DFT results

Formula	Symmetry	System	Method	Remark	Result	experimental value
Cu3GeO4	Cm	-	rVV10	-	volume 11.6 Å³/atom	-
AlAsBN	Pmc21	-	MACE-MPA-0 (machine-learned potential)	-	formation energy -0.45 eV/atom	-
Ba3WSe6	Fm-3m	-	rSCAN	doubtful: it includes the strain energy of another functional's geometry	formation energy -1.27 eV/atom	-
BP	R3m	-	DFT (LDA)	-	bulk modulus 70 GPa	BP (F-43m): bulk modulus = 175 GPa (polycrystal, 298 K)
RuTa	R-3m	-	SevenNet-0 (machine-learned potential)	-	formation energy -0.13 eV/atom	-
Ca2TiMoO6	I4/m	on the lattice of Sr2TiMoO6	DFT-PBE	doubtful	largest spin moment on one atom 0.463 μB	-
Co2IrNi	P3m1	uniaxially strained by +1% along [1-100]	PET-OMat-S (machine-learned potential)	-	energy relative to the unstrained cell 1.140 meV/atom; uniaxial stress, positive in tension 2.993 GPa	-
L12 MnNi3	-	-1.5% (001) biaxial strain	DFT (LDA)	-	net magnetic moment 1.21 μB/atom	unstrained MnNi3 (Cu3Au(L1_2) type, ordered, Pm-3m): saturation moment per atom = 1.1 μB (extrapolated to 0 K, highest reported value)
Hf3ZrSe8	-	sheet, +1.5% biaxial strain in its plane	DFT-PBE	-	ionization energy 5.72 eV	-
wurtzite CdS	P63mc	-2.4% biaxial strain in the (11-20) plane	DFT-PBEsol	doubtful	static dielectric constant 9.4	unstrained CdS (wurtzite, P63mc): static permittivity = 10 (300 K)
Co6Ge6Zr	P6/mmm	+1% (0001) biaxial strain	PET-MAD-S 1.6 (machine-learned potential)	-	volume 13.1 Å³/atom	unstrained Co6Ge6Zr (P6/mmm): volume = 13.32 Å³/atom (diffraction)
GeSc2Se2Te2	Imm2	uniaxially strained by -2.4% along [001]	PET-OMAD-S (machine-learned potential)	-	volume 24.9 Å³/atom	-
Ge2O8SiZr	P3m1	-	DFT-r2SCAN	-	mean electron effective mass 0.55 m_e	-
CoCu5	P-3m1	-	DFT-PBEsol	-	volume 11.2 Å³/atom	-
O5Ta2	Cmmm	-	DFT-PBE	-	formation energy -2.84 eV/atom	O5Ta2 (phase not stated): formation enthalpy = -486 kcal/mol (298 K)
LuO3Sc	P3m1	pressurized to 10 GPa	DFT-PBEsol	-	calculated band gap 3.81 eV	-
ordered SnS0.5Se0.25Te0.25	Pm	-1% (100) biaxial strain	rev-vdW-DF2	-	lattice constant a 4.658 Å; lattice constant b 4.119 Å; lattice constant c 11.48 Å; density 5.618 g/cm³; mean distance to the nearest neighbour 2.704 Å; shortest distance from S to its first shell of neighbours 2.619 Å	-
As2Li5NTi	P4/mmm	-	MACE-MPA-0 (machine-learned potential)	-	shear modulus (Hill average) 36.69 GPa; Young's modulus (Hill average) 87.73 GPa; elastic constant C11 69.21 GPa; elastic constant C12 21.94 GPa; elastic constant C13 31.10 GPa; elastic constant C33 160.8 GPa	-
Ba3O6S	-	two-dimensional crystal	DFT-PBE	-	mean electron effective mass 0.68 m_e	-
Al3AsP2	Imm2	-	DFT-r2SCAN	-	volume 21.2 Å³/atom	-
ordered Sn0.25Ge0.5Si0.25O2	Cmmm	-1.5% uniaxial deformation along [100], cell otherwise fixed	HSE06@PBE	-	calculated band gap 3.85 eV	-
BiSb3Se2Te4	-	sheet, +1% biaxial strain in its plane	DFT-PBE	-	electron affinity 4.62 eV	-
AlInSe3	R-3c	-	PET-OMat-S+D3(BJ) (machine-learned potential)	-	volume 22.6 Å³/atom	-
AuCu3-type Sn3Y	Pm-3m	uniaxially strained by -3.6% along [111]	DFT-PBEsol	-	lowest optical phonon at the zone centre (negative if imaginary) 75.60 cm⁻¹	-